First-principles data

orthorhombic HfCaAsBr (space group Pmm2) | r²SCAN (remark: doubtful: it includes the strain energy of another functional's geometry) | formation energy from the elements: -0.86 eV/atom
monoclinic AlSc3N4 (space group Pm) | GGA-PBE | mean distance d_avg of the 4 nearest atoms from the Al site: 2.007 Å
hexagonal Mo2SeTe3 (space group P-6m2) | rev-vdW-DF2 (remark: doubtful) | lattice parameter c: 27.82 Å
rhombohedral Ba4GeSeTe4 (space group R3m) | PW91 | volume: 38.9 A^3/atom
YScSi2O7 (space group C2), +2% uniaxial strain along [100] | GGA-PBEsol | unit-cell parameter a: 6.823 Å | cell length b: 8.619 Å | lattice parameter c: 4.658 Å | crystal density: 3.737 g/cm3 | average nearest-neighbour interatomic distance: 1.733 Å | minimum first-shell distance around Sc: 2.105 Å
monoclinic BiAs3SeTe5 (space group Cm) | LDA | volume: 28.0 A^3/atom
monoclinic HgZn3Se4 (space group Pm) | PET-OMat-S+D3(BJ) (machine-learned potential) | volume: 24.3 A^3/atom
Al2Cu (space group P-3m1) | GGA-PBEsol | volume: 14.4 A^3/atom [observed: Al2Cu (I4/mcm): volume 14.96 Å³/atom (diffraction)]